Calculated properties

Crystal	Space group	System	Functional	Remark	Result	measured
MnI<sub>2</sub>	-	nanosheet	PBEsol+U	without LO-TO splitting	top zone-centre optical mode 210 cm⁻¹	-
LiCl	P6<sub>3</sub>mc	-	GGA-PBE	-	energy relative to the rock-salt phase -24.30 meV atom⁻¹	-
ordered Mg<sub>0.25</sub>Cd<sub>0.25</sub>Zn<sub>0.5</sub>O	P3m1	-	GGA-PBEsol	-	calculated direct gap E<sub>g</sub>,dir 0.373 eV	-
Mn<sub>3</sub>TeO<sub>6</sub>	R-3	-2.25% biaxial strain in the (11-20) plane, other dimensions held	r²SCAN	not the ground state	calculated band-gap energy 0.6 eV	unstrained Mn3TeO6 (R-3): band gap 2.6 eV (powder, UV-vis diffuse reflectance)
TaYLi<sub>4</sub>O<sub>6</sub>	C2	+2.4% uniaxial strain along [100]	PBE0@PBE	-	calculated band-gap energy 6.6 eV	-
tausonite (TiSrO<sub>3</sub>)	-	-	rSCAN	-	E<sub>form</sub> -3.4 eV/atom	formation enthalpy -398.9 kcal/mol, or -3.46 eV/atom
ordered Ge<sub>0.5</sub>Si<sub>0.5</sub>O<sub>2</sub>	C2	-3% biaxial strain in the (001) plane, other dimensions held	GGA-PBEsol	-	strain energy 6.056 meV atom⁻¹; avg. in-plane stress (+ = tension) -2.191 GPa	-
Heusler Co2FeIn	Fm-3m	-	LDA (VWN)	doubtful	average DOS within approximately ±0.2 eV of the Fermi level 0.401 states/eV per atom; electron spin polarization in an energy window around E<sub>F</sub> 10.01 %	-
1T-HfSe<sub>2</sub>	-	-1.5% biaxial strain in the (0001) plane	DFT-LDA	-	strain energy 5.146 meV atom⁻¹; avg. in-plane stress (+ = tension) -2.295 GPa	-
ordered MnTe<sub>0.5</sub>Se<sub>0.5</sub>	R-3m	-	GGA-PBEsol	-	lattice parameter a 3.857 angstrom; c-axis length 18.92 angstrom; crystallographic density D<sub>x</sub> 6.468 g/cm^3; mean NN distance 2.681 angstrom; shortest Se–neighbor distance in the first coordination shell 2.630 angstrom; maximum distance from Se to its first-shell neighbors 2.630 angstrom	-
ZrGe<sub>3</sub>O<sub>8</sub>	Pmmm	-	GGA-PBE	-	E<sub>form</sub> -2.0 eV/atom	-
ordered Zr<sub>0.75</sub>Ti<sub>0.25</sub>O<sub>2</sub>	I-42m	+0.75% biaxial strain in the (001) plane	GGA-PBE	-	average volume per atom 11 Å3/atom	-